Ni3Si in #221
functional: AM05
frequency of the lowest Γ-point optical mode (negative values denote imaginary frequencies): 203.4 cm^-1

Al4B4N4As3P in #187, +1.5% equibiaxial strain in (0001)
functional: PBE+D3(BJ)
frequency of the lowest Γ-point optical mode (negative values denote imaginary frequencies): 46.65 cm^-1

LuInGa2O6 in #146
functional: PBEsol+D3
effective mass of electrons: 0.25 m_0

Li2AgAl in #216, same cell size and shape as Li2AgIn
functional: PET-OMAD-S (machine-learned potential)
polycrystalline longitudinal sound velocity: 3.987 km/s
shear sound speed (polycrystalline): 2.342 km/s
Debye temperature from elastic constants: 300.3 K

Ca6Au14NiGe7 in #6
functional: DFT (PBE)
net spin moment: 0.00 Bohr magnetons per atom

wurtzite ZnSe
functional: DFT (PBE)
remark: without LO-TO splitting
highest-frequency Γ mode without LO–TO splitting: 203 cm^-1
experiment: ZnSe (zincblende, F-43m): highest zone-centre phonon 207 cm⁻¹ (Raman scattering)

Hf2TiGeO8 in #3, under uniaxial strain of +1.5% in the [001] direction
functional: r2SCAN meta-GGA
E(ε) − E(0): 0.907 meV/atom
uniaxial stress (tension positive): 1.675 GPa

ZrTiSi4 in #12, +0.5% equibiaxial strain in (010)
functional: TPSS
N(E) within ~0.4 eV of E_F: 0.307 states/eV per atom

S in #152
functional: DFT (PBE)
elastic constant C33: 92.64 GPa
elastic constant C44: 0.80 GPa
Poisson's ratio (Hill): 0.251
experiment: S (amorphous, glassy): Poisson's ratio 0.379 (273 K)

Ba2ZrSnO6 in P4/mmm, -3% uniaxial strain along [001]
functional: GLLB-SC
computed band gap: 5.13 eV
experiment: unstrained BaZr0.5Sn0.5O3 (alloy, Pm-3m): band gap 4.2 eV (UV-vis diffuse reflectance at room temperature)

TlYCdN2 in #25
functional: TPSS
N(E) within ~0.2 eV of E_F: 0.043 states/eV per atom

CoV2S2Se2 in Cm, +1% biaxial strain in the (001) plane, other dimensions held
functional: DFT-LDA
mean NN distance: 2.303 Å
shortest V–neighbor distance in the first coordination shell: 2.260 Å
longest center-to-vertex distance in the V coordination polyhedron: 2.810 Å

GaScO3 in #8
functional: DFT (PBEsol)
ρ: 4.829 g/cm³
mean NN distance: 1.944 Å
unit cell dimension a: 11.78 Å
lattice parameter b: 3.090 Å
c lattice constant: 6.416 Å
angle β between the conventional lattice vectors a and c: 106.7 °

CoAg in #156, without spin polarization
functional: DFT (PBEsol)
volume per atom: 13.4 Å^3/atom

ZrPtS2Se2 in #10
functional: PBE+D3(BJ)
remark: without LO-TO splitting
highest-frequency Γ mode without LO–TO splitting: 311 cm^-1

cristobalite-type BPO4 in I-4, -1.6% biaxial strain in the (001) plane
functional: DFT (PBEsol)
effective mass of electrons: 0.57 m_0

Al8P5As2Sb in #160
functional: DFT (PBEsol)
formation energy per atom: -0.45 eV per atom

β-Ag8SnSe6, +3% equibiaxial strain in (001)
functional: PET-MAD-S 1.6 (machine-learned potential)
volume per atom: 23.8 Å^3/atom
experiment: unstrained Ag8SnSe6 (Pmn21): volume 22.80 Å³/atom (diffraction)

LiCrO2 in C2/m
functional: r2SCAN meta-GGA
volume per atom: 8.7 Å^3/atom
experiment: LiCrO2 (R-3m): volume 8.76 Å³/atom (diffraction)

Mo3VS7Se in #8
functional: DFT-LDA
computed band gap: 0.00 eV

K4SnS4 in #215, -0.75% equibiaxial strain in (001)
functional: PBEsol+D3(BJ)
remark: doubtful
directionally averaged hole effective mass (harmonic mean): 3.239 m_0

Ge3Si5 in #156, -1.5% biaxial (0001) strain at constant perpendicular cell length
functional: HSE06 hybrid DFT
computed band gap: 0.93 eV

CdIn4As4S in #160
functional: DFT (PBE)
volume per atom: 29.0 Å^3/atom

Bi2SSeTe in #160
functional: r2SCAN+D4
formation energy per atom: -0.35 eV per atom